Calculated properties

Ti2Re2S7Te (Pm) by DFT (LDA) → average volume per atom 17.8 Å³ per atom
Ca2In3O8Sc (Cm) by DFT (PBEsol) → average volume per atom 12.4 Å³ per atom
HBr (I4mm) by r²SCAN+D3(BJ) (remark: doubtful) → average volume per atom 23.6 Å³ per atom; vs measured: HBr (Cmc21): volume 23.36 Å³/atom (diffraction)
Co2Fe5Ni5 (C2/m) by DFT (r2SCAN) → average volume per atom 11.2 Å³ per atom
AlHf2N6Nb3 (Amm2) by DFT (r2SCAN) → average volume per atom 10.7 Å³ per atom
CoHf2Si2 (C2/m) by DFT (r2SCAN) → average volume per atom 15.3 Å³ per atom
Ba2CuAgSb2 (P-6m2), +2% uniaxial strain along [11-20] by DFT (PBEsol) → average volume per atom 29.6 Å³ per atom
Pd3S (Cmcm) by r²SCAN+D3(BJ) → average volume per atom 15.4 Å³ per atom
Pu (Fddd), +3.6% biaxial strain parallel to (010) by LDA+SOC (remark: doubtful: it relaxed to a cell whose proportions differ from the given one's by over 8%) → average volume per atom 17.3 Å³ per atom; vs measured: unstrained Pu (P21/m): volume 20.03 Å³/atom (diffraction)
HfMo2Se6 (C2/m) by rev-vdW-DF2 → average volume per atom 22.1 Å³ per atom
BiCa2KO5 (Immm) by hybrid DFT (HSE06) → average volume per atom 15.4 Å³ per atom
Ag2Cu3Rh (P3m1) by DFT (PBEsol) → average volume per atom 13.6 Å³ per atom